{"formula": "BaAg₂SnTe₄", "sg": "No. 23", "xc": "DFT-HSE06", "calculated band gap [eV]": 0.00}
{"formula": "Cs₆BaF₈", "sg": "No. 225", "xc": "DFT-r2SCAN", "calculated band gap [eV]": 5.97}
{"formula": "Mn₂InCr₃Se₈", "sg": "No. 166", "xc": "DFT-HSE06", "calculated band gap [eV]": 0.96}
{"formula": "Ra₂FePuO₆", "sg": "No. 225", "xc": "DFT-HSE06", "calculated band gap [eV]": 2.70}
{"formula": "beta-Sr2CrO4", "sg": "Pna21", "xc": "r²SCAN+U", "calculated band gap [eV]": 1.97, "measured": "Sr2CrO4 (I4/mmm): band gap 0.3 eV (film, in-plane optical conductivity)"}
{"formula": "Pb₂BrF₃", "sg": "No. 12", "xc": "DFT-HSE06", "calculated band gap [eV]": 4.61}
{"formula": "La₂Pd₂Cu₁₅", "sg": "No. 166", "xc": "DFT-r2SCAN", "calculated band gap [eV]": 0.00}
{"formula": "HoRh", "sg": "Pm-3m", "xc": "DFT-r2SCAN", "remark": "4f levels left out", "calculated band gap [eV]": 0.00}
{"formula": "CaCoB14", "sg": "Imma", "xc": "DFT-HSE06", "calculated band gap [eV]": 1.53}
{"formula": "Ba₅AuIn₄", "sg": "No. 123", "xc": "DFT-r2SCAN", "calculated band gap [eV]": 0.00}
{"formula": "Cs₃Y₃ZrS₈", "sg": "No. 166", "xc": "r²SCAN+rVV10", "calculated band gap [eV]": 2.11}
{"formula": "Hf₂ON₂", "sg": "No. 1", "xc": "DFT-HSE06", "calculated band gap [eV]": 2.04}
{"formula": "Na₃Ce₂PuTe₆", "sg": "No. 12", "xc": "DFT-HSE06", "calculated band gap [eV]": 1.73}
{"formula": "NaCa3RuO6", "sg": "R-3c", "xc": "DFT-HSE06", "calculated band gap [eV]": 2.83}
{"formula": "CaCu5-type YFe₅", "sg": "No. 191", "xc": "DFT-r2SCAN", "calculated band gap [eV]": 0.00}
{"formula": "BaB₂S₆", "sg": "No. 64", "xc": "GW (G0W0 from r²SCAN)", "calculated band gap [eV]": 4.27}